{"formula": "orthorhombic Si₂CGe", "sg": "Pmn2₁, no. 31", "xc": "GGA-PBE", "density of states N(E) averaged over approximately E_F ± 0.2 eV [states/eV per atom]": 0.130}
{"formula": "trigonal In₃PAs₂", "sg": "P3m1, no. 156", "xc": "SevenNet-l3i5 (machine-learned potential)", "volume per atom [Å3/atom]": 28.6}
{"formula": "cubic perovskite AlBiO3", "sg": "Pm-3m", "xc": "r²SCAN", "Voigt-Reuss-Hill Poisson ratio ν_VRH": 0.244, "longitudinal wave speed c_L in a polycrystal [km s⁻¹]": 6.572, "aggregate shear-wave velocity V_S [km s⁻¹]": 3.825, "Debye temperature from elastic constants [K]": 575.0}
{"formula": "rocksalt PbS", "xc": "optB88-vdW", "volume per atom [Å3/atom]": 27.6, "expt.": "volume 26.06 Å³/atom (250 K, diffraction)"}
{"formula": "tetragonal ZrW₂N₃", "sg": "I4/mmm, no. 139", "xc": "r²SCAN", "density of states N(E) averaged over approximately E_F ± 0.2 eV [states/eV per atom]": 0.468}
{"formula": "trigonal Au₄CuAgSn₆", "sg": "P3m1, no. 156", "case": "+1.5% uniaxial strain along [0001], other dimensions held", "xc": "GGA-PBEsol", "avg. NN distance r_NN [Å]": 2.767, "smallest first-neighbour distance of gold [Å]": 2.610, "first-shell Au bond distance (max.) [Å]": 2.867}
{"formula": "rhombohedral Zr₃Nb₃SnSb", "sg": "R3, no. 146", "xc": "r²SCAN", "density of states N(E) averaged over approximately E_F ± 0.2 eV [states/eV per atom]": 1.232}
{"formula": "L11 PtCu", "sg": "R-3m, no. 166", "case": "-1% uniaxial strain along [0001]", "xc": "LDA", "density of states N(E) averaged over approximately E_F ± 0.2 eV [states/eV per atom]": 0.402, "avg. Fermi velocity v_F [10⁵ m/s]": 7.715, "energy difference ΔE with respect to the unstrained lattice [meV atom⁻¹]": 1.372, "uniaxial stress (tension positive) [GPa]": -3.489}
{"formula": "GeBiGaTe₄", "case": "2D sheet", "xc": "GGA-PBE", "remark": "doubtful", "WF [eV]": 4.92}
{"formula": "rhombohedral In₂Ga₅P₇", "sg": "R3m, no. 160", "case": "+4.5% uniaxial strain along [1-100]", "xc": "GGA-PBEsol", "average electron effective mass [m_e]": 0.19}
{"formula": "tetragonal HgGaSe₂", "sg": "I-42m, no. 121", "xc": "MACE-MPA-0 (machine-learned potential)", "volume per atom [Å3/atom]": 26.9}
{"formula": "monoclinic ordered AlAs₀.₇₅Sb₀.₂₅", "sg": "Cm, no. 8", "case": "on the lattice of Ga4As3Sb", "xc": "GGA-PBEsol", "avg. NN distance r_NN [Å]": 2.476, "average distance from the Al site to its 4 nearest neighbors [Å]": 2.503}